InSc2KS4 [P-6m2] by HSE06 hybrid DFT → theoretical min. direct gap 2.77 eV, theoretical band gap including spin-orbit coupling 1.83 eV
K3H2Cl [P-3m1] by HSE06 hybrid DFT → theoretical min. direct gap 4.95 eV, theoretical band gap including spin-orbit coupling 4.85 eV
RbTlHgTe2 [P2/c] by r2SCAN+rVV10 → theoretical min. direct gap 1.24 eV, theoretical band gap including spin-orbit coupling 1.12 eV
C10H16CdN6NiO2 [C2/c] by r2SCAN+rVV10 → theoretical min. direct gap 3.58 eV
Cs2SrH2Cl2 [I4/mmm] by r2SCAN+rVV10 → theoretical min. direct gap 4.06 eV
AgTlS [Pnma] by HSE06 hybrid DFT → theoretical min. direct gap 1.07 eV, theoretical band gap including spin-orbit coupling 0.98 eV, theoretical smallest direct gap including spin–orbit coupling (SOC) 0.98 eV
silicon(IV) oxide (SiO2) [P212121] by HSE06 hybrid DFT → theoretical min. direct gap 7.50 eV, theoretical band gap including spin-orbit coupling 7.50 eV; vs lab value: SiO2 (P42/mnm): optical gap = 8.75 eV (single crystal, 290 K, optical absorption threshold); SiO2 (amorphous, fused silica): band gap = 8.9 eV
Mn2NiTl3Cl9 [P-3m1] by r2SCAN+U → theoretical min. direct gap 2.80 eV, theoretical band gap including spin-orbit coupling 2.78 eV
TaCu3TeS3 [R3m] by HSE06 hybrid DFT → theoretical min. direct gap 3.06 eV, theoretical band gap including spin-orbit coupling 2.33 eV, theoretical smallest direct gap including spin–orbit coupling (SOC) 2.94 eV
Tc2ScO8Cl [P-3m1] by r2SCAN meta-GGA → theoretical min. direct gap 2.36 eV
AgKSeF6 [P312] by HSE06 hybrid DFT → theoretical min. direct gap 5.54 eV, theoretical band gap including spin-orbit coupling 5.33 eV, theoretical smallest direct gap including spin–orbit coupling (SOC) 5.38 eV
SrTlPS4 [Pnma] by HSE06 hybrid DFT → theoretical min. direct gap 2.85 eV, theoretical band gap including spin-orbit coupling 2.73 eV, theoretical smallest direct gap including spin–orbit coupling (SOC) 2.73 eV
Cu2(SeO3)2·H2O [P21/c] by HSE06 hybrid DFT → theoretical min. direct gap 3.68 eV
Co2CrV3P6O24 [P1] by r2SCAN+U → theoretical min. direct gap 0.31 eV
NpKF5 [C2/c] by HSE06 hybrid DFT → theoretical min. direct gap 4.10 eV
rock-salt LaP [Fm-3m] by HSE06 hybrid DFT → theoretical min. direct gap 0.49 eV, theoretical band gap including spin-orbit coupling 0.07 eV, theoretical smallest direct gap including spin–orbit coupling (SOC) 0.38 eV
Ca3CdN [Pm-3m] by r2SCAN meta-GGA → theoretical min. direct gap 0.53 eV
BiSeO3Br [P212121] by r2SCAN meta-GGA → theoretical min. direct gap 3.82 eV, theoretical band gap including spin-orbit coupling 3.04 eV
W2O2Te3Se4Cl8 [Cc] by HSE06 hybrid DFT → theoretical min. direct gap 1.34 eV
KAg3HfS4 [P-43m] by HSE06 hybrid DFT → theoretical min. direct gap 3.13 eV, theoretical band gap including spin-orbit coupling 2.38 eV, theoretical smallest direct gap including spin–orbit coupling (SOC) 3.06 eV
Sr(NO3)2 [Fdd2] by HSE06 hybrid DFT → theoretical min. direct gap 5.41 eV, theoretical band gap including spin-orbit coupling 5.41 eV
indium trifluoride (InF3) [Im-3] by HSE06 hybrid DFT → theoretical min. direct gap 6.38 eV, theoretical band gap including spin-orbit coupling 6.38 eV; vs lab value: InF3 (R-3c): band gap = 8.2 eV
SrNa2Br4 [Imma] by HSE06 hybrid DFT → theoretical min. direct gap 5.48 eV, theoretical band gap including spin-orbit coupling 5.35 eV, theoretical smallest direct gap including spin–orbit coupling (SOC) 5.35 eV
PuU2K3S6 [C2/m] by HSE06 hybrid DFT → theoretical min. direct gap 0.60 eV